Eu2BeSiF2 (R3m)
functional: HSE06
volume per atom: 18.7 Å^3/atom

ThHfAs (I4/mmm)
functional: r²SCAN
net spin moment: 0.00 μB per atom

RbIr₂B₂ (I4/mmm), (001)-oriented surface, same facet, different termination
functional: r²SCAN
γ_surf: 0.68 J m⁻²

BaGeSi3O9 (P-6c2)
functional: r²SCAN
net spin moment: 0.00 μB per atom

LaPtTl (P-62m)
functional: r²SCAN
ΔH_f: -0.93 eV atom⁻¹

Ba₂FeCrO₈ (P2₁/m)
functional: r²SCAN
net spin moment: 0.00 μB per atom

α-titanium aluminium carbide 312
functional: GGA-PBEsol
net spin moment: 0.00 μB per atom

K₂NaAlO₃ (C2/m)
functional: an estimate of Eu²⁺'s light (r2SCAN+U ΔSCF and a learned potential's force constants, scaled to measurement)
estimated Eu²⁺ 5d–4f emission energy: 1.06 eV

heterojunction of AlIn₃P₄ on AlGa₃As₂Sb₂ (strain −0.5%) with anion-first stacking and zinc–selenium atom pairs
functional: our DFT code (PBE)
remark: positive if it keeps its carrier in the second material
conduction-band offset ΔE_c: -0.272 eV

CaRhGe (Pnma)
functional: GGA-PBEsol
ΔH_f: -0.77 eV atom⁻¹

NV⁻ in diamond with cap Ge, 0.7% ¹³C
functional: VASP (PBE) and PyCCE
number of nuclear memories per center: 0.205
Ramsey coherence time T_2*: 3.35 µs
T_2,echo: 1.40 ms

ZrMnP (Pnma)
functional: r²SCAN
remark: the magnetic order is undecided
largest atomic magnetic moment: 2.49 Bohr magnetons
saturation magnetisation μ_0M_s: 0.55 T
magnitude of the spin polarisation of the Fermi-level density of states: 29 %
energetic preference for ferromagnetism over the lowest-lying alternative ordering: 3 meV per magnetic atom
lab value: net moment 0.633 μB/atom (at 50 K, by magnetometry, on a single crystal)

Rb3Li5GeO6 (Cccm)
functional: r²SCAN
volume per atom: 13.6 Å^3/atom

NbReO₆ (R3), (011̄5)-oriented surface
functional: band alignment in G0W0 (on r2SCAN's bands)
IP (G0W0): 9.03 eV
depth of the G0W0 conduction band minimum below the vacuum level at the most stable surface: 5.74 eV

BaAg₂Si₂ (I4/mmm), (101)-oriented surface
functional: GGA-PBE
γ_surf: 0.74 J m⁻²

ThS₂ (thorium disulphide) (P6₃mc)
functional: r2SCAN+D4
volumetric mass density: 5.64 g/cm3
energy above the lowest-energy combination of other phases: 173 meV/atom
lab value: ThS2 (Pnma): density 7.3 g/cm³ (pycnometry)

GaAs, doped with 10^19.8 cm⁻³ Be, grown at 900 °C with anion share 0.5
functional: HSE (33% exact exchange) defect energies in mass action
common logarithm of the number of holes per cubic centimeter: 19.80
log10 of the number of compensating elementary charges per cm³: 16.85
dopant supersaturation: -0.163 eV

TlPd₂S₃ (R3̄m)
functional: r2SCAN+rVV10
ΔH_f: -0.44 eV atom⁻¹

niobium-doped WS₂ with a dopant concentration of 10^20.65 cm⁻³, annealed at 600 °C after growth at 950 °C, an anion share of 0.6 and a hydrogen partial pressure of 10^−3.5 bar
functional: our DFT code (r2SCAN)
remark: hydrogen from H2 or its compound with the anion, whichever gives it the lower chemical potential; an upper limit
log10 of the number of compensating elementary charges per cm³: 12

PdAgAu (Imm2)
functional: r²SCAN
compression modulus: 146 GPa

CeC (cerium monocarbide) (Fm3̄m)
functional: r2SCAN+rVV10
ΔH_f: -0.20 eV atom⁻¹

Th₂RuPtPb (Pmc2₁)
functional: r²SCAN
volumetric mass density: 13.45 g/cm3
energy above the lowest-energy combination of other phases: 21 meV/atom
crystal binding energy relative to isolated atoms: 6.15 eV atom⁻¹
DOS at E_F: 0.59 per eV per atom

CdO (Fm-3m)
functional: r²SCAN
ΔH_f: -1.26 eV atom⁻¹
lab value: formation enthalpy -258.2 kJ/mol (monteponite)

Li3N (P6/mmm)
functional: r²SCAN
volume per atom: 10.9 Å^3/atom
lab value: volume 11.36 Å³/atom (diffraction)